Computed values

* calcium palladium fluoride CaPdF₆ (Fm3̄m, no. 225): SevenNet-0 (machine-learned potential) (remark: without LO-TO splitting) ω_max(Γ) 583 cm-1
* Au3Zn (P4/mmm): LDA (remark: without LO-TO splitting) ω_max(Γ) 185 cm-1
* Pt₂AuCu₅ intermetallic (I4/mmm, no. 139): PET-OMAD-S (machine-learned potential) (remark: without LO-TO splitting) ω_max(Γ) 240 cm-1
* LiCu2SbS4 (I-42m), on the lattice of LiCu2BiS4: SevenNet-0 (machine-learned potential) (remark: without LO-TO splitting) ω_max(Γ) 294 cm-1
* calcium nickel boride CaNi₃B (P4mm, no. 99), on the lattice of CaPt3B: HSE06 (remark: doubtful: a control may not isolate what it is meant to, or may not be quite as described; without LO-TO splitting) ω_max(Γ) 419 cm-1
* CaMgPH (R3̄m, no. 166), +2% biaxial strain in the (11-20) plane: HSE03 (remark: without LO-TO splitting) ω_max(Γ) 1146 cm-1
* SrMgS₂O₈ (P3̄m1, no. 164): PBEsol (remark: without LO-TO splitting) ω_max(Γ) 1184 cm-1
* 2H-tantalum disulphide (P6₃/mmc, no. 194), +3% biaxial strain in the (0001) plane: rVV10 (remark: without LO-TO splitting) ω_max(Γ) 376 cm-1 [experimental value: unstrained TaS2 (2H, P63/mmc): highest zone-centre phonon = 404 cm⁻¹ (single crystal, 300 K, Raman spectroscopy)]
* lithium beryllium phosphide LiBeP (P6₃/mmc, no. 194): PBEsol (remark: without LO-TO splitting) ω_max(Γ) 696 cm-1
* SnGeSi₄ (P3m1, no. 156): PET-OMAD-S (machine-learned potential) (remark: without LO-TO splitting) ω_max(Γ) 478 cm-1
* orthorhombic diantimony triselenide (Pnma, no. 62): r²SCAN+D3(BJ) (remark: without LO-TO splitting) ω_max(Γ) 232 cm-1 [experimental value: highest zone-centre phonon = 213.3 cm⁻¹ (orthorhombic Pbnm, single crystal, Raman spectroscopy)]
* CsKLi2ZrS4 (P2): HSE06 (remark: without LO-TO splitting) ω_max(Γ) 444 cm-1
* WRu₂Ni intermetallic (I4/mmm, no. 139), on the lattice of WCo2Ni: r²SCAN (remark: without LO-TO splitting) ω_max(Γ) 292 cm-1
* barium lithium telluride BaLi₂Te₂ (I4/mmm, no. 139): PBEsol (remark: without LO-TO splitting) ω_max(Γ) 349 cm-1
* ditantalum silicide (Ta₂Si) (I4/mcm, no. 140), +3% biaxial strain in the (001) plane, other dimensions held: PBEsol (remark: without LO-TO splitting) ω_max(Γ) 422 cm-1
* lead cadmium selenide PbCd₄Se₅ (I4̄, no. 82): r²SCAN (remark: without LO-TO splitting) ω_max(Γ) 182 cm-1
* RhPdZnAl intermetallic (P4mm, no. 99): HSE06 (remark: without LO-TO splitting) ω_max(Γ) 335 cm-1
* mercuric peroxide (HgO₂) (Pa3̄, no. 205), at 5 GPa: HSE06 (remark: without LO-TO splitting) ω_max(Γ) 943 cm-1
* chromium palladium platinum nitride Cr₆PdPtN₂ (Fm3̄m, no. 225), +4.5% shear strain between [001] and [110]: SevenNet-l3i5 (machine-learned potential) (remark: without LO-TO splitting) ω_max(Γ) 567 cm-1
* Cd2Hg3SSe4 (R3m): r²SCAN (remark: without LO-TO splitting) ω_max(Γ) 251 cm-1
* LuTiNO₂ (I2₁2₁2₁, no. 24): r²SCAN+D3(BJ) (remark: without LO-TO splitting) ω_max(Γ) 893 cm-1
* actinium lutetium selenide AcLuSe₃ (Cmcm, no. 63): MACE-MPA-0 (machine-learned potential) (remark: without LO-TO splitting) ω_max(Γ) 200 cm-1
* CaZnAgGa intermetallic (F4̄3m, no. 216): PET-OMAD-S (machine-learned potential) (remark: without LO-TO splitting) ω_max(Γ) 229 cm-1
* 2H-WS2 (P63/mmc), +2.25% shear strain between [11-20] and [0001]: rVV10 (remark: without LO-TO splitting) ω_max(Γ) 418 cm-1 [experimental value: unstrained WS2 (P63/mmc): highest zone-centre phonon = 438.3 cm⁻¹ (powder, 300 K, infrared reflectance)]